First-principles data

compound; symmetry; theory; calculated band gap Eg [eV]; lab value
MnOs2F12; P-1; hybrid DFT (HSE06); 3.4; -
Cs2Pd3Po4; Fmmm; hybrid DFT (HSE06); 0.6; -
La3Bi2Te; P-3m1; r²SCAN+rVV10; 0.0; -
caesium uranate; I4/mmm; hybrid DFT (HSE06); 3.7; -
SrAu4ZnIn; I-4m2; DFT (r2SCAN); 0.0; -
VAsO2Cl; P2_1/m; hybrid DFT (HSE06); 3.8; -
K2FeSe2; Ibam; hybrid DFT (HSE06); 1.8; -
K5MnH8; Cmmm; hybrid DFT (HSE06); 2.5; -
Lu2Cu2O2SeS; P4mm; DFT (r2SCAN); 1.7; -
CoIrCuSi; F-43m; DFT (r2SCAN); 0.0; -
RbAgH2; I-42d; hybrid DFT (HSE06); 3.4; -
Sr2Al2Ge3; C2/m; hybrid DFT (HSE06); 0.0; -
Zr2InSb3; P-4m2; hybrid DFT (HSE06); 0.0; -
YBi15Ti12O48; P1; hybrid DFT (HSE06); 3.7; -
Sr3GeO; Pnma; hybrid DFT (HSE06); 0.7; -
CdMoO2(PO4); P2_1/c; hybrid DFT (HSE06); 3.1; -
Sc4Se2S; Cmmm; hybrid DFT (HSE06); 0.0; -
TaRh6In5; Cmmm; DFT (r2SCAN); 0.0; -
KLiThS3; Cmcm; hybrid DFT (HSE06); 3.7; -
Np(PO4)F2; Pmmn; hybrid DFT (HSE06); 2.9; -
C11H14O2S; P2_1; r²SCAN+rVV10; 4.0; -
NbNi4Zn; F-43m; DFT (r2SCAN); 0.0; -
Rb2FeSe3; Cmcm; r²SCAN+rVV10; 0.0; -
Ca2ZrMoO6; P-1; hybrid DFT (HSE06); 1.3; -
Ruddlesden–Popper GTOS; -; hybrid DFT (HSE06); 2.0; band gap 1.88 eV (powder, diffuse reflectance edge)
MgAl2Se4; R-3m; hybrid DFT (HSE06); 2.1; -
Ba3Ga2Si3; Cmcm; hybrid DFT (HSE06); 0.0; -
C12H12Cl2N2O3; P-1; hybrid DFT (HSE06); 3.1; -
SrMg2Zn2; C2/m; DFT (r2SCAN); 0.0; -
AgWAsO6; P-31c; hybrid DFT (HSE06); 1.6; -
Ba2CuMnAl2F14; C2/c; hybrid DFT (HSE06); 4.3; -
Ag2TiF8; P-3m1; DFT (r2SCAN); 0.8; -